Al4N3P (space group P-43m), (001) in-plane biaxial strain of +0.75%
functional: DFT (LDA)
average volume per atom: 12.5 Å³/atom

In6PSb5 (space group C222)
functional: DFT-PBEsol
average volume per atom: 32.9 Å³/atom

LaIrSiC (space group P4/nmm)
functional: HSEsol
average volume per atom: 16.9 Å³/atom

Au2CuSn (space group P4/mmm)
functional: PET-OMat-S (machine-learned potential)
average volume per atom: 18.0 Å³/atom

RbLiZnS2 (space group C2/c)
functional: DFT-r2SCAN
average volume per atom: 22.3 Å³/atom

Pt2Ag (space group P-3m1)
functional: HSE12
average volume per atom: 15.7 Å³/atom

RuIn2 (space group Fddd), P = 3 GPa
functional: DFT-PBEsol
average volume per atom: 17.6 Å³/atom

BaAuAgGe2 (space group F222)
functional: DFT-r2SCAN
average volume per atom: 22.8 Å³/atom

SiH3I (space group Pmn21), P = 1.5 GPa
functional: rVV10
average volume per atom: 16.9 Å³/atom
observed: SiH3I (P21/c) at ambient pressure: volume = 19.59 Å³/atom (diffraction)

Sc2ZnAl (space group Fm-3m)
functional: DFT-PBEsol
average volume per atom: 18.5 Å³/atom

CaGa2Si2 (space group P-3m1)
functional: PET-OMat-S (machine-learned potential)
average volume per atom: 21.4 Å³/atom

Sc3SiTe2 (space group Immm)
functional: rev-vdW-DF2
average volume per atom: 23.7 Å³/atom